First-principles data

r2SCAN+U+rVV10 gives Fe$_2$OBr$_4$ (C2/m, monoclinic) an average volume per atom of 29 A^3/atom.
r2SCAN+U gives MnInO3 (Cc) a maximum on-site magnetic moment of 3.40 μB, a saturation magnetization of 0.82 T and a magnetic energy difference ΔE = E$_{other}$ − E$_{FM}$ (lowest-energy other order) of 19 meV per magnetic atom. As measured, MnInO3 (P63cm) has an ordered moment of 3.25 μB (for Mn, at 1.5 K, by neutron diffraction, on a powder).
r²SCAN predicts that YOs$_3$B$_2$ (P6/mmm, hexagonal) has a density ρ of 14.16 g/cm^3, an E$_{coh}$ per atom of 7.18 eV atom⁻¹ and a N(E$_F$) of 0.47 per eV per atom.
HSE06 predicts that LiHfPtIn (F$\bar{4}$3m, cubic) has a calculated bandgap of 1.4 eV.
GGA-PBE predicts that Co2FeSi (Fm-3m) has a calculated bandgap of 0.0 eV.
GGA-PBE gives Zr$_2$ZnGa$_7$ (Imm2, orthorhombic) (nonmagnetic calculation) a bulk modulus of 84 GPa.
r2SCAN+rVV10 predicts that Ir$_3$TeIBr$_6$ (R3m, rhombohedral) has an average volume per atom of 27 A^3/atom.
GGA-PBE gives LiSr$_4$B$_3$N$_6$ (Im$\bar{3}$m, cubic) an average volume per atom of 15 A^3/atom. In experiments on it, the volume is 14.80 Å³/atom (diffraction).
r²SCAN predicts that Hf$_2$MnFe$_3$ (P6$_3$/mmc, hexagonal) has a formation energy of -0.2 eV atom⁻¹.
r2SCAN+rVV10 predicts that AgSrScSe$_3$ (Cmcm, orthorhombic) has an average volume per atom of 24 A^3/atom.
r²SCAN gives CrNiB (Pnma, orthorhombic) a net magnetic moment μ of 0.0 Bohr magnetons per atom.
r²SCAN gives YUSe5 (Pmmn) a density ρ of 7.43 g/cm^3, an energy relative to competing phases of 73 meV atom⁻¹, an E$_{coh}$ per atom of 4.60 eV atom⁻¹ and a N(E$_F$) of 0.23 per eV per atom.
r²SCAN gives Cr$_2$VO$_5$ (C2/c, monoclinic) a formation energy of -2.5 eV atom⁻¹.
GGA-PBE gives Ba$_3$Fe$_4$O$_8$Br$_2$ (R$\bar{3}$, rhombohedral) a calculated E$_g$^dir of 1.81 eV.
r²SCAN gives Ba$_4$Ge$_{15}$Si$_8$ (Pm$\bar{3}$n, cubic) a formation energy of -0.1 eV atom⁻¹.
r2SCANh gives galena (PbS) (Fm-3m) a net magnetic moment μ of 0.0 Bohr magnetons per atom.
GGA-PBE gives Cs$_2$YbMgF$_6$ (Fm$\bar{3}$m, cubic) a formation energy of -3.2 eV atom⁻¹.
phonons alone in r2SCAN, at 300 K predicts that Nb$_5$Si$_3$ (I4/mcm, tetragonal) has an electron mean free path λ at room temperature (r2SCAN) of 7.5 nm.
r2SCAN+rVV10 predicts that CsRbHgCl$_4$ (Ama2, orthorhombic) has a density ρ of 3.93 g/cm^3, an energy relative to competing phases of 36 meV atom⁻¹ and an E$_{coh}$ per atom of 2.78 eV atom⁻¹.
HSE06 gives Cs$_2$PbI$_2$Cl$_2$ (I4/mmm, tetragonal) a calculated bandgap of 3.2 eV. Experimentally, Cs2PbI2Cl2 (I4/mmm) has an optical gap of 3.04 eV.
r²SCAN gives CrNiRh (Cmcm, orthorhombic) a maximum on-site magnetic moment of 2.67 μB, a saturation magnetization of 0.00 T, a Fermi-level spin polarization magnitude of 0.0 % and a magnetic energy difference ΔE = E$_{other}$ − E$_{FM}$ (lowest-energy other order) of -155 meV per magnetic atom.
PBEsol+DMFT at 600 K predicts that Sr$_2$Co$_2$O$_5$ (P4/nbm, tetragonal) (double counting: following, kelvin: 600) has a DMFT magnetic-ion character of the band-edge states (lesser of the two edge values, 0 if there is no gap or a broad band defines it) of 65 %.
r2SCAN+U+rVV10 predicts that CrVSCl$_3$ (C2/c, monoclinic) has an energy relative to competing phases of 140 meV atom⁻¹.
r2SCAN+U gives AlU$_3$O$_6$(OH)$_6$ (R$\bar{3}$, rhombohedral) a bulk modulus of 45 GPa.